{"formula": "Sr2SiO4", "sg": "I4/mmm", "xc": "WC", "lowest optical-branch frequency at the BZ center (negative for an imaginary mode) [cm⁻¹]": 145.4}
{"formula": "YSeCl", "sg": "F-43m", "xc": "evGW@r²SCAN", "theoretical band gap [eV]": 4.3}
{"formula": "ordered Cs0.5Rb0.5YSe2", "sg": "P-6m2", "xc": "DFT-PBEsol", "lowest optical-branch frequency at the BZ center (negative for an imaginary mode) [cm⁻¹]": 36.37, "mean electronic dielectric constant ε∞": 5.747, "orientation-averaged phonon thermal conductivity at 300 K [W/m-K]": 2.379, "κph(300 K) perpendicular to the c axis [W/m-K]": 2.954, "lattice thermal conductivity in the c direction at 300 K [W/m-K]": 1.229, "isotopically pure lattice thermal conductivity κ_pure at 300 K, averaged over x, y and z [W/m-K]": 2.397}
{"formula": "Ta-Al compound TaAl2", "sg": "Cmcm", "xc": "DFT-PBEsol", "theoretical band gap [eV]": 0.0}
{"formula": "K2CdBr2Cl2", "sg": "C2/m", "xc": "DFT (LDA)", "volume [Å³/atom]": 28}
{"formula": "ordered Al0.25In0.75P", "sg": "Pm-3m", "xc": "DFT (LDA)", "density of states within about 0.2 eV of the Fermi energy [states/eV per atom]": 0.514}
{"formula": "BeHgGeSe4", "sg": "I-4", "xc": "HISS", "conduction-band effective mass [m0]": 0.16}
{"formula": "Ca-Pd-Ni-Zn compound Ca2PdNiZn", "sg": "Imm2", "case": "+3% biaxial strain in the (001) plane", "xc": "DFT (LDA)", "volume [Å³/atom]": 19}
{"formula": "Ga2GeTe4", "sg": "C2/m", "xc": "DFT-PBEsol", "heat of formation [eV per atom]": -0.1}
{"formula": "Na2LiSb", "sg": "F-43m", "xc": "DFT (LDA)", "conduction-band effective mass [m0]": 0.26}
{"formula": "HfTa2CN2", "sg": "Immm", "xc": "DFT (r2SCAN)", "heat of formation [eV per atom]": -1.2}
{"formula": "Ruddlesden–Popper Sr3Ti2O7", "sg": "I4/mmm", "experiment": "electronic permittivity 4.7 (powder, infrared reflectivity fit)", "xc": "DFT (r2SCAN)", "lowest optical-branch frequency at the BZ center (negative for an imaginary mode) [cm⁻¹]": 85.77, "mean electronic dielectric constant ε∞": 4.904, "direction-averaged n(0)": 2.214, "birefringence Δn (ne − no)": -0.044}
{"formula": "Ni-In compound Ni5In", "sg": "P-62m", "case": "on the lattice of Cu5In", "xc": "DFT-PBEsol", "density of states within about 0.2 eV of the Fermi energy [states/eV per atom]": 1.436, "spin polarisation near the Fermi level [%]": -59.58, "highest spin moment of any atom [μ_B]": 0.471}
{"formula": "ordered Sn0.875Si0.125", "sg": "R3m", "case": "+1.5% biaxial strain in the (11-20) plane", "xc": "HSEsol", "volume [Å³/atom]": 33}
{"formula": "Mo3As", "sg": "Pm-3n", "case": "on the lattice of Nb3As", "xc": "HISS", "lowest optical-branch frequency at the BZ center (negative for an imaginary mode) [cm⁻¹]": 58.38}
{"formula": "ordered Mg0.5Zn0.5Se", "sg": "P-4m2", "case": "+0.75% biaxial strain in the (001) plane", "xc": "DFT (r2SCAN)", "lattice constant a [Å]": 4.125, "lattice constant c [Å]": 5.775, "crystal density [g/cm³]": 4.185, "mean nearest-neighbour distance [Å]": 2.498, "smallest first-neighbour distance of magnesium [Å]": 2.558, "maximum distance from Mg to its first-shell neighbors [Å]": 2.558}